rhombohedral ordered In0.5Ga0.5N(11-20) surface in #160, film 10.2 angstroms in thickness by PW91 => EA 4.53 eV
monoclinic ordered In0.5Ga0.5As0.75P0.25 in #6 by DFT (PBE) => mass per unit volume 5.028 g/cc, mean NN distance 2.492 Å, cell parameter a 6.852 Å, cell length b 4.163 Å, unit-cell edge length c 7.234 Å, β (conventional cell) 90.10 degrees
rhombohedral aluminum chloride AlCl3 in #167, Al_i⁰ center, periodic cell with 32 atoms by DFT (PBE) (remark: doubtful) => total magnetization of the cell 0.406 Bohr magnetons, largest on-site spin moment 0.051 Bohr magnetons
hexagonal zirconium titanium silicide Zr3Ti2Si3 in #193, Si_i⁰ center, pure-element reservoirs, 32-atom supercell by DFT (PBE) => energy of formation 0.37 eV
wurtzite CdS in P63mc by Stillinger-Weber (force field) => atomic volume 24.8 Å^3/atom; vs measured: volume = 25.12 Å³/atom (diffraction)
trigonal ordered Hf0.5Ti0.5N in #156, Mo_Hf center (site 2 of 3), 1 in every 12 substituted by PET-OMAD-S (machine-learned potential) => ΔE_sub 3.06 eV
anatase HfO2(001) surface in #141, film 7.9 angstroms in thickness by HSE06 hybrid DFT => ionisation energy 6.95 eV
hexagonal CoAgCu2 intermetallic in #187 by DFT (PBEsol) => E_f 0.22 eV atom⁻¹
monoclinic ordered Cd0.2Mg0.2Zn0.6O in #8 by DFT (PBE) => average distance between Zn and its 4 nearest neighbours 2.009 Å, average distance between Mg and its 4 nearest neighbours 1.990 Å
trigonal titanium niobium aluminum carbide Ti3Nb3Al2C4 in #156 by rSCAN => D(E) averaged from about 0.4 eV below to about 0.4 eV above E_F 0.311 states/eV per atom
hexagonal gadolinium chloride GdCl3 in #176 by DFT (PBE) => largest on-site spin moment 6.782 Bohr magnetons
rhombohedral manganese titanium oxide MnTiO3 in #161 by r2SCAN meta-GGA => largest on-site spin moment 4.356 Bohr magnetons; vs measured: ordered moment = 3.9 μB (for Mn, at 2 K, by neutron diffraction)
monoclinic ordered Hf0.5Zr0.5Ta2Nb3N6 in #8 by DFT (PBEsol) => atomic volume 10.6 Å^3/atom
cubic Na2CdPb intermetallic in #216, Sn_Cd center, 1 in every 8 substituted by SevenNet-l3i5 (machine-learned potential) => ΔE_sub -0.05 eV
tetragonal lead zirconium titanium oxide Pb3ZrTi2O9 in #99, Sb_Pb center (site 3 of 3), 1 in every 6 substituted by DFT (PBE) (remark: doubtful) => ΔE_sub 1.61 eV
chalcopyrite MgSiAs2 in I-42d, Sn substituting for Si, 1 in 8 by HSE06@PBE => computed largest eigenvalue gap in the neighborhood of the Fermi level 1.841 eV, computed HOMO-LUMO energy gap ΔE_HL 1.841 eV; vs measured: undoped MgSiAs2 (I-42d): band gap = 1.83 eV